DFT results

* orthorhombic platinum monogermanide: r2SCAN meta-GGA atomic volume 16.4 Å3/atom; vs experiment: volume = 16.08 Å³/atom (diffraction)
* Ba8Zr3Sb4O24 in I4/mmm: HSE06 hybrid DFT atomic volume 14.5 Å3/atom
* Cs2MgSnTe4 in I-42m: r2SCAN+rVV10 atomic volume 38.7 Å3/atom
* mitrofanovite Pt3Te4 in R-3m: r2SCAN+D4 atomic volume 23.8 Å3/atom; vs experiment: volume = 23.21 Å³/atom (diffraction)
* BaMg7Cd24Te32 in Fmm2: HSEsol atomic volume 34.3 Å3/atom
* WHg7As16 in P1: r2SCAN+rVV10 atomic volume 25.3 Å3/atom
* GdMgPt in P-62m: r2SCAN meta-GGA atomic volume 21.6 Å3/atom; vs experiment: volume = 21.44 Å³/atom (diffraction)
* SrPd6Ga4 in P-6m2: r2SCAN meta-GGA atomic volume 16.7 Å3/atom
* Sc2OsRh in Fm-3m: r2SCAN meta-GGA atomic volume 16.4 Å3/atom
* Na2MgSiO4 in Pc: r2SCAN meta-GGA atomic volume 12.5 Å3/atom; vs experiment: volume = 12.65 Å³/atom (diffraction)
* Ba2Rh3 in P-3m1: r2SCAN meta-GGA atomic volume 32.4 Å3/atom
* CdGaSbS in R3m: r2SCAN+rVV10 atomic volume 26.8 Å3/atom
* Sr2MnTiO6 in Fm-3m: r2SCAN+U atomic volume 11.4 Å3/atom
* Pd5TlSe in P4/mmm: r2SCAN meta-GGA atomic volume 16.9 Å3/atom
* Nb2B5 in C2/c: r2SCAN meta-GGA atomic volume 8.9 Å3/atom
* Ba7Cu24ZnO32 in Fmm2: DFT (PBEsol) atomic volume 14.4 Å3/atom